First-principles data

## HfSn3S4Se4, sheet
GGA-PBE results
length of lattice vector a: 3.761 Å
unit-cell edge length b: 13.11 Å
⟨d$_{NN}$⟩: 2.632 Å
thickness d from the bottommost to the topmost atom: 3.317 Å

## SnPdCuAg in Pm, biaxially strained by +2.4% in the (100) plane
r²SCAN results
length of lattice vector a: 4.879 Å
unit-cell edge length b: 4.629 Å
c-axis lattice parameter: 5.876 Å
density ρ: 9.924 g cm⁻³
⟨d$_{NN}$⟩: 2.764 Å
shortest Cu–neighbor distance in the first coordination shell: 2.740 Å

## Sc$_{2}$GeSiO$_{7}$ in Cm, biaxially strained by +0.8% in the (010) plane
GGA-PBE results
length of lattice vector a: 6.616 Å
unit-cell edge length b: 8.616 Å
c-axis lattice parameter: 4.902 Å
density ρ: 3.689 g cm⁻³
⟨d$_{NN}$⟩: 1.766 Å
shortest Si–neighbor distance in the first coordination shell: 1.623 Å

## anhydrite (CaSO4) in Cmcm
r²SCAN results
length of lattice vector a: 7.006 Å
unit-cell edge length b: 6.204 Å
c-axis lattice parameter: 7.011 Å
density ρ: 2.967 g cm⁻³
⟨d$_{NN}$⟩: 1.624 Å
observed: a = 6.993, b = 6.242, c = 7.001 Å (diffraction, on the paper's own axes), density 2.96 g/cm³ (anhydrous)

## ordered Ta$_{0.375}$Nb$_{0.625}$N in P3m1
r²SCAN results
length of lattice vector a: 2.948 Å
c-axis lattice parameter: 23.05 Å
density ρ: 10.71 g cm⁻³
⟨d$_{NN}$⟩: 2.227 Å
shortest Ta–neighbor distance in the first coordination shell: 2.222 Å
maximum first-shell Ta–neighbour separation r$_{max}$: 2.233 Å

## ReW$_{2}$NbS$_{8}$ in Pmm2, biaxially strained by -2.4% in the (010) plane
r2SCAN+D3(BJ) results
length of lattice vector a: 3.158 Å
unit-cell edge length b: 12.05 Å
c-axis lattice parameter: 5.421 Å
density ρ: 7.274 g cm⁻³
⟨d$_{NN}$⟩: 2.391 Å
shortest W–neighbor distance in the first coordination shell: 2.391 Å

## NiAs-type nickel antimonide
r²SCAN results
length of lattice vector a: 3.926 Å
c-axis lattice parameter: 5.130 Å
density ρ: 8.752 g cm⁻³
⟨d$_{NN}$⟩: 2.585 Å
shortest Ni–neighbor distance in the first coordination shell: 2.565 Å
maximum first-shell Ni–neighbour separation r$_{max}$: 2.604 Å
observed: a = 3.942, c = 5.155 Å (NiAs type), density 8.23 g/cm³ (hexagonal)

## WMoS4 in Pm, -1% biaxial strain in the (001) plane
PBE+D3(BJ) results
length of lattice vector a: 5.411 Å
unit-cell edge length b: 3.124 Å
c-axis lattice parameter: 6.305 Å
density ρ: 6.635 g cm⁻³
⟨d$_{NN}$⟩: 2.396 Å
shortest S–neighbor distance in the first coordination shell: 2.393 Å

## RuTaBa$_{2}$O$_{6}$ in P4/mmm
r²SCAN results
length of lattice vector a: 4.070 Å
c-axis lattice parameter: 8.112 Å
density ρ: 8.066 g cm⁻³
⟨d$_{NN}$⟩: 2.156 Å
shortest Ta–neighbor distance in the first coordination shell: 1.957 Å
maximum first-shell Ta–neighbour separation r$_{max}$: 2.035 Å

## MoSSe in P3m1, biaxially strained by +0.75% in the (0001) plane
PBE+D3(BJ) results
length of lattice vector a: 3.235 Å
c-axis lattice parameter: 24.73 Å
density ρ: 6.134 g cm⁻³
⟨d$_{NN}$⟩: 2.459 Å
shortest S–neighbor distance in the first coordination shell: 2.409 Å
maximum first-shell S–neighbour separation r$_{max}$: 2.420 Å
observed: MoSSe (P3m1): a = 3.25 Å (film, 1 layer, 13 K, STM height profile)

## PbBi2Te4 in I-4m2
GGA-PBEsol results
length of lattice vector a: 6.263 Å
c-axis lattice parameter: 12.49 Å
density ρ: 7.695 g cm⁻³
⟨d$_{NN}$⟩: 3.102 Å
shortest Te–neighbor distance in the first coordination shell: 3.071 Å
maximum first-shell Te–neighbour separation r$_{max}$: 3.176 Å
observed: PbBi2Te4 (trigonal, R-3m): density 7.93 g/cm³ (X-ray density)

## ordered CoGe$_{1.75}$Si$_{0.25}$ in C2, -1.5% [100] uniaxial strain
GGA-PBE results
length of lattice vector a: 10.68 Å
unit-cell edge length b: 5.663 Å
c-axis lattice parameter: 5.662 Å
density ρ: 7.491 g cm⁻³
⟨d$_{NN}$⟩: 2.436 Å
shortest Si–neighbor distance in the first coordination shell: 2.408 Å